1. Ca2La4Pb2ON in I4/mmm: HSE06 hybrid DFT (remark: without LO-TO splitting) ω_max(Γ) 339 cm^-1
2. Sc2TeSe in P-6m2, +1.5% uniaxial strain along [0001]: r2SCAN meta-GGA phonon-induced electrical resistivity parallel to the basal plane at 300 K 57.57 μΩ·cm, phonon-limited resistivity along the c axis at 300 K 44.39 μΩ·cm, EPC constant λ 0.325, mean free path le of conduction electrons at 300 K 4.583 nm
3. Sm2SbO2 in I4/mmm: SevenNet-l3i5 (machine-learned potential) ΔHf -2.65 eV/atom
4. BaSnF6 in R-3m, +1% uniaxial strain along [11-20]: r2SCAN meta-GGA min. optical phonon freq. at Γ (imag. as negative) -50.47 cm^-1, average ε∞ 2.275, n_avg (long-wavelength limit, mean over directions) 1.508
5. monoclinic GaSn₃C₃N in Pm: BEEF-vdW volume per atom 15.5 A^3/atom
6. chalcopyrite MgSiAs₂, (001) in-plane biaxial strain of -1.5%: r2SCAN meta-GGA (remark: without LO-TO splitting) ω_max(Γ) 395 cm^-1
7. cubic LaCaAuAg in F4̄3m: PET-OMat-S (machine-learned potential) min. optical phonon freq. at Γ (imag. as negative) 45.62 cm^-1
8. rhombohedral HgAl₄Sb₄S in R3m: r2SCAN meta-GGA min. optical phonon freq. at Γ (imag. as negative) 21.27 cm^-1
9. orthorhombic Li₃Lu₂ScPt₃Pb₃ in Imm2: PET-OMAD-S (machine-learned potential) ΔHf -0.70 eV/atom
10. monoclinic NbNiPt in C2/c: r2SCAN meta-GGA cell parameter a 4.717 Å, unit cell dimension b 8.185 Å, c-axis lattice parameter 4.767 Å, mass per unit volume 13.31 g/cm^3, mean nearest-neighbour distance 2.682 Å, β (conventional cell) 109.9 degrees
11. rhombohedral Sn₃SeS₅ in R3, uniaxially strained by -2.25% along [112̄0]: HSE06+D3(BJ) calculated Eg^dir 2.092 eV, strain-induced change in total energy 4.611 meV atom⁻¹, uniaxial tensile stress (negative in compression) -2.956 GPa
12. B1 CaTe, (110) in-plane biaxial strain of +1.5%: r2SCAN meta-GGA strain-induced change in total energy 3.512 meV atom⁻¹, mean in-plane stress σ∥ (positive = tensile) 1.164 GPa
13. rhombohedral Na₂LiAu₃C₆ in R32: BLYP electron band mass 0.36 m_e
14. HfRuRhGa in F-43m, +1.5% biaxial strain in the (001) plane: HSE06 hybrid DFT (remark: without LO-TO splitting) ω_max(Γ) 224 cm^-1
15. FeB2 in Pnma, at 5 GPa: PBEsol+DMFT calculated band gap Eg 0.38 eV
16. BeZn3S4 in P-43m: r2SCAN meta-GGA cell parameter a 5.259 Å, mass per unit volume 3.806 g/cm^3, mean nearest-neighbour distance 2.213 Å, mean interatomic distance between zinc and its 4 nearest neighbouring atoms 2.324 Å
17. rhombohedral RbScSe₂ in R3̄m: DFT-LDA (remark: without LO-TO splitting) ω_max(Γ) 276 cm^-1
18. MgRhZn in Amm2: DFT (PBEsol) min. optical phonon freq. at Γ (imag. as negative) 78.14 cm^-1
19. hexagonal BaNiO₃ in P6₃mc, (0001)-plane biaxial strain: +2%, cell clamped out of plane: r2SCANh calculated band gap Eg 2.76 eV
20. tetragonal La₂GaSi₂ in P4/mbm: HSE06 hybrid DFT (remark: without LO-TO splitting) ω_max(Γ) 396 cm^-1
21. Ta5Zn in P-62m: optB86b-vdW volume per atom 17.7 A^3/atom
22. monoclinic Li₂LaYSe₄ in P2/m: r2SCAN meta-GGA ⟨dNN⟩ (Li site, 6-fold coordination) 2.894 Å
23. cubic ordered Zr₀.₅Ti₀.₅Fe₂ in F4̄3m: AM05 (remark: doubtful) ΔHf -0.31 eV/atom
24. orthorhombic Sc₄As₃S in Cmmm: vdW-DF-C09 calculated band gap Eg 0.00 eV
25. cubic ordered Mg₀.₂₅Zn₀.₇₅S in P4̄3m: DFT (PBEsol) (remark: doubtful: two programs disagree under PBEsol) min. optical phonon freq. at Γ (imag. as negative) 87.86 cm^-1
26. tetragonal Nb₃Au in P4/mmm: OFR2 electronic density of states near the Fermi level (within about 0.2 eV) 0.957 states/eV per atom, average band velocity magnitude at EF 3.610 10⁵ m/s
27. tetragonal CoNiZn₂ in P4/mmm: r2SCAN meta-GGA cell parameter a 3.975 Å, c-axis lattice parameter 2.895 Å, mass per unit volume 9.017 g/cm^3, mean nearest-neighbour distance 2.459 Å
28. rhombohedral ordered GeS₀.₂Se₀.₆Te₀.₂ in R3m: PET-OMat-S (machine-learned potential) volume per atom 24.2 A^3/atom
29. MgAgZn in Imma: mBEEF ΔHf -0.24 eV/atom
30. tetragonal AgInSiSe₄ in I4̄: r2SCAN+D3(BJ) electron band mass 0.20 m_e
31. orthorhombic ScSi₂ in Cmcm: r2SCAN+D3(BJ) volume per atom 16.4 A^3/atom; vs expt.: ScSi2 (P6/mmm): volume 14.97 Å³/atom (diffraction)
32. tetragonal Ti₂ZnAl in I4/mmm: HSE12 electronic density of states near the Fermi level (within about 0.2 eV) 0.564 states/eV per atom, average band velocity magnitude at EF 4.427 10⁵ m/s